optB88-vdW predicts that orthorhombic Nb₂Ta₃Si₂C₃ (Imm2) has a calculated band gap of 0.00 eV. optB88-vdW gives P substituting for Se (site 3 of 4) in WMo2ReSe8 (Imm2) (6.25% P) a density of states within about 0.4 eV of the Fermi energy of 0.241 states/eV per atom. LDA gives a neutral Co vacancy in spinel CoCr2O4 (Fd-3m) (28-atom cell, from the pure elements) (remark: doubtful: it includes the strain energy of another functional's geometry) a formation energy E_f of 0.20 eV. r2SCAN gives orthorhombic Mn₂WB₄(010) surface (Immm) (4.6 Å slab) a calculated band gap of 0.00 eV. PET-MAD-S 1.6 (machine-learned potential) predicts that tetragonal Sn₄PbSeTe₄(100) surface (I4mm) (6.8 Å slab) has a surface energy per unit area of 0.41 J/m^2. LDA gives cubic PdRbCsCl₆ (F4̄3m) a B0 of 22 GPa. HSE06@PBE gives monoclinic NbTaO₅(010) surface (P2₁/m) (3.8 Å slab) a valence band maximum below the vacuum level of 7.93 eV. PBE predicts that orthorhombic ordered Co₂Hf₀.₅Zr₀.₅Si₂ (Cmmm) has a ΔHf of -0.79 eV per atom. PBEsol gives orthorhombic AlNi₄CoSi₄ (Cmmm) an average distance between Si and its 8 nearest neighbours of 2.414 Å. r2SCAN+D3(BJ) gives In substituting for Zn in MgZnO2 (Cm) (under -1.5% of biaxial strain in the (10-10) plane ({211} on the underlying cubic axes), 1 in 9) (remark: doubtful: it includes the strain energy of another functional's geometry) a substitutional energy of 1.46 eV. HSE06@PBE predicts that a sheet of rhombohedral bismuth triiodide (thickness of 3 layers) has a valence band maximum below the vacuum level of 6.79 eV. Measurements on BiI3 (R-3) find an ionisation energy of 6 eV (film, ultraviolet photoelectron spectroscopy). MACE-MPA-0 (machine-learned potential) predicts that a neutral carbon vacancy (V_C) (site 2 of 2) in trigonal CSi₃ (P3m1) (32-atom supercell at -0.5% equibiaxial strain parallel to (0001), Si-rich growth conditions) (remark: doubtful: a label or description may not fit the structure that was computed) has a formation energy E_f of 0.62 eV. r2SCAN gives a neutral O vacancy in a sheet of IrO2 (36-atom cell, O-rich) a formation energy E_f of 2.51 eV. PBEsol gives a neutral zinc vacancy (V_Zn) in rhombohedral ordered Zn₀.₅Cd₀.₅Se (R3m) (pure-element reservoirs, 28-atom supercell) a formation energy E_f of 3.17 eV. GLLB-SC gives monoclinic ordered MgSn₀.₅Si₀.₅N₂ (Pc) an electron effective mass m* of 0.31 mₑ. r2SCAN+rVV10 gives neutral antisite aluminum on the gallium sublattice (Al_Ga) in rhombohedral ordered Al₀.₅Ga₀.₅N (R3̄m) (28-atom supercell) a calculated largest gap near EF of 2.974 eV and a calculated E_LUMO − E_HOMO of 2.974 eV. r2SCAN predicts that CuNiCo4S8 (F-43m) has a ΔHf of -0.54 eV per atom. PBE predicts that the (110) surface of thortveitite (Sc2Si2O7) (C2/m) (15.2 Å film) (remark: doubtful: it includes the strain energy of another functional's geometry) has a surface energy per unit area of 0.80 J/m^2. PBEsol gives Co2Si-type dinickel germanide(010) surface (3.8 Å slab) an average nearest-neighbor distance of 2.390 Å, a film thickness (nucleus to nucleus) of 2.195 Å and a shortest nearest-neighbor distance of 2.353 Å. r2SCAN predicts that oxygen on the nitrogen site (O_N) (site 2 of 4) in monoclinic ordered Ga₀.₂₅Al₀.₇₅N (Pm) (1-in-16 replacement) has a substitutional energy of -0.29 eV. HSE06@PBE gives AlH3 (Pnnm) a calculated minimum direct energy gap of 4.447 eV. Measurements on AlH3 (R-3c) find an optical gap of 3.72 eV (powder, UV-vis diffuse reflectance absorption edge). PBE predicts that gallium on the zinc site (Ga_Zn) (site 1 of 3) in 6H-zinc sulfide (doped with 5.56% gallium) (remark: doubtful: the moment doesn't fit the electron count, so bands are partly filled on this k-mesh) has a net spin magnetic moment per cell of 0.875 μ_B and a maximum site-projected spin moment of 0.205 μ_B. rev-vdW-DF2 predicts that nitrogen on the carbon site (N_C) (site 2 of 5) in trigonal Sn₆C₅Ge (P3m1) (doped with 20% nitrogen) (remark: doubtful: the average over energy may be far from the value at the Fermi level itself, and can even change the other way) has a density of states within about 0.4 eV of the Fermi energy of 0.287 states/eV per atom. r2SCAN gives Ag3CuI4 (P-43m) a highest zone-center phonon frequency of the computed cell of 126.1 cm^-1.